Calculated properties

crystal	symmetry	system	theory	remark	result	observed
GeS2	No. 58	-	DFT (PBEsol)	without LO-TO splitting	highest phonon wavenumber at q = 0 (without LO–TO splitting) 397 cm^-1	-
AsLa2Se	No. 123	-	HSE06 hybrid DFT	-	elastic constant C13 22.36 GPa; elastic constant C33 177.8 GPa; elastic constant C44 28.85 GPa; Hill-averaged Poisson ratio 0.255; longitudinal sound velocity vl (polycrystalline) 4.582 km s⁻¹; vt (polycrystal) 2.629 km s⁻¹	-
Al2BInN4	No. 111	at 5 GPa	PBEsol+D3	-	theoretical band gap 2.23 eV	-
InNiPdSn2	No. 156	-	HSE06 hybrid DFT	-	ΔEf -0.31 eV per atom	-
Al2FePt	No. 123	-	HSE06 hybrid DFT	-	ΔEf -0.58 eV per atom	-
Ca2LaO6Ta	No. 12	+3.38% shear strain between [100] and [010]	r²SCAN+D3(BJ)+SOC	-	E_strain 0.848 meV atom⁻¹; shear stress 0.569 GPa	-
AgZr3	No. 187	-	HISS+SOC	-	theoretical band gap 0.00 eV	-
HfV2N	P4/nmm	-	MN12-L	-	density of states within about 0.2 eV of the Fermi energy 0.830 states/eV per atom	-
eta-AuSn4	No. 68	+0.8% uniaxial strain along [001]	DFT (PBEsol)	-	min. optical phonon freq. at Γ (imag. as negative) 30.54 cm^-1	-
Hg3Mg2S8Zn3	No. 156	-	optB88-vdW	doubtful: it includes the strain energy of another functional's geometry	ΔEf -0.81 eV per atom	-
HfS2Se2Ta	No. 10	-	DFT-LDA	-	theoretical band gap 0.00 eV	-
GeSSc2Te3	No. 160	-1% biaxial strain in the (0001) plane	r²SCAN+rVV10	-	density of states within about 0.2 eV of the Fermi energy 0.239 states/eV per atom; E_strain 1.834 meV atom⁻¹; half-trace of the in-plane stress tensor (compression negative) -1.144 GPa	-
AsLuNi	No. 194	-	r2SCAN meta-GGA	-	V/N 17.1 Å³ per atom	-
InNZr3	No. 47	-	HSE06 hybrid DFT	-	theoretical band gap 0.00 eV	-
famatinite Cu3S4Sb	No. 121	-	HISS	doubtful	theoretical band gap 0.86 eV	band gap = 0.74 eV (famatinite, 298 K)
K2Ni2S4Sr	No. 12	-	PBEsol+DMFT	-	largest long-lived d-shell local moment in the paramagnetic state 0.465 μB; largest instantaneous d-shell magnetic moment 1.141 μB; mass enhancement m*/m 1.616	-
Cd2Hg2MgO5	No. 1	-	DFT-LDA	-	V/N 15.4 Å³ per atom	-
Ag2SiTe4Zn	No. 82	-	DFT (PBEsol)	doubtful	average high-frequency dielectric constant 11.64; static refractive index n(0) averaged over directions 3.411	-
Cs2KCoH6	Fm-3m	-	DFT-LDA	without LO-TO splitting	highest phonon wavenumber at q = 0 (without LO–TO splitting) 1799 cm^-1	-
IrV	No. 11	on the lattice of NbIr	DFT (PBEsol)	doubtful	total EPC strength λ 1.353; 300 K electron mean free path 1.406 nm	-
α-Bi2O5Se	No. 39	-	M06-HF	-	theoretical band gap 10.17 eV	-
10H-SZn	-	-	DFT (PBEsol)	without LO-TO splitting	highest phonon wavenumber at q = 0 (without LO–TO splitting) 339 cm^-1	SZn (F-43m): highest zone-centre phonon = 277.5 cm⁻¹ (16 K, Raman scattering)
ReB2-type B2Ru	-	-	DFT (PBEsol)	-	V/N 8.8 Å³ per atom	B2Ru (Pmmn): volume = 8.97 Å³/atom (diffraction)
MoRu2W	No. 123	-	SCAN	-	ΔEf 0.08 eV per atom	-